Simulation summary

Crystal & Symmetry & System & Theory & Remark & Result & experiment \\
\hline
defect chalcopyrite manganese gallium selenide & - & -2.4% biaxial strain parallel to (001) & DFT (PBEsol) & - & total magnetic moment per atom 0.71 μB/atom & - \\
Ti3Rh2Pt & P4/mmm, No. 123 & - & HSE06 hybrid DFT & - & average DOS within approximately ±0.2 eV of the Fermi level 0.841 states/eV per atom & - \\
Mn2SnSe4 & Cmmm, No. 65 & - & HISS & - & calculated bandgap 1.23 eV & - \\
Rb2LaAgI6 & P-3m1, No. 164 & - & DSH & - & calculated bandgap 4.66 eV & - \\
Ca2O2Cl3 & C2/m & - & r2SCAN meta-GGA & - & mean atomic volume 21.8 Å³/atom & - \\
ZnSb2S & R3m, No. 160 & - & r²SCAN+D3(BJ) & - & calculated Eg (direct) 1.114 eV & - \\
InSiTe2S & C2, No. 5 & - & r2SCAN meta-GGA & doubtful: it includes the strain energy of another functional's geometry & formation energy per atom -0.43 eV per atom & - \\
SnSi7C2Ge6 & Imm2, No. 44 & - & r2SCAN meta-GGA & - & lattice parameter a 7.538 Å; lattice constant b 7.585 Å; cell length c 10.65 Å; crystallographic density Dx 4.228 g/cm^3; mean nearest-neighbour (NN) spacing 2.200 Å & - \\
PdIn2 & I4/mcm & - & DFT (PBEsol) & - & minimum optical phonon frequency ω_min at the Γ point (imaginary modes negative) 77.73 cm⁻¹ & - \\
CaAuP & P6_3/mmc, No. 194 & - & HISS & - & mean atomic volume 20.8 Å³/atom & volume 20.47 Å³/atom (diffraction) \\
BiTeS2 & C2, No. 5 & - & rVV10 & - & minimum optical phonon frequency ω_min at the Γ point (imaginary modes negative) 30.91 cm⁻¹ & - \\
CdGa2GeAs4 & I-42m & on the lattice of CdGa2SnAs4 & PBE0-1/3 & - & calculated bandgap 1.53 eV & - \\
Na2KPO4 & I-42m & - & r2SCAN meta-GGA & - & minimum optical phonon frequency ω_min at the Γ point (imaginary modes negative) 133.3 cm⁻¹; mean clamped-ion dielectric constant 2.298; mean long-wavelength refractive index 1.516; Δn (ne − no) 0.012 & - \\
SnSe2 & I-42d & -4.5% uniaxial strain along [110], other dimensions held & vdW-DF2 & doubtful: it relaxed to a cell whose proportions differ from the given one's by over 8% & minimum optical phonon frequency ω_min at the Γ point (imaginary modes negative) 17.21 cm⁻¹ & - \\
Na2AgSn & F-43m & - & WC & - & average DOS within approximately ±0.2 eV of the Fermi level 0.388 states/eV per atom; avg. Fermi velocity vF 7.047 10⁵ m/s & - \\
CaPdSiN & P4/nmm, No. 129 & - & DFT (PBEsol) & - & formation energy per atom -1.04 eV per atom & - \\
K2TeS2 & Cmc2_1, No. 36 & - & HSE06 hybrid DFT & - & calculated bandgap 1.84 eV & - \\
IrPd & P4/mmm, No. 123 & - & HSE06 hybrid DFT & doubtful: it includes the strain energy of another functional's geometry & formation energy per atom 0.24 eV per atom & - \\
chalcopyrite CuBSe2 & I-42d & +0.5% biaxial strain in the (001) plane & r2SCAN meta-GGA & without LO-TO splitting & ω_max(Γ) 577 cm⁻¹ & - \\
NiAs-type titanium monosulfide & - & - & SevenNet-0 (machine-learned potential) & - & formation energy per atom -1.44 eV per atom & formation enthalpy -65 kcal/mol (298 K) \\
ZrIn2Ga & I4/mmm, No. 139 & - & HSE06 hybrid DFT & - & B0 93 GPa & - \\
BaGeAs2O8 & C2/m, No. 12 & -3% biaxial strain parallel to (001) & r2SCAN meta-GGA & - & static k value 9.3 & - \\
YOs & P6_3/mmc, No. 194 & - & DFT (PBEsol) & - & minimum optical phonon frequency ω_min at the Γ point (imaginary modes negative) 88.45 cm⁻¹ & - \\
Cd3Hg2SeTe4 & R3m, No. 160 & -2.4% biaxial strain parallel to (10-10) & DFT (PBEsol) & - & mean atomic volume 32.3 Å³/atom & - \\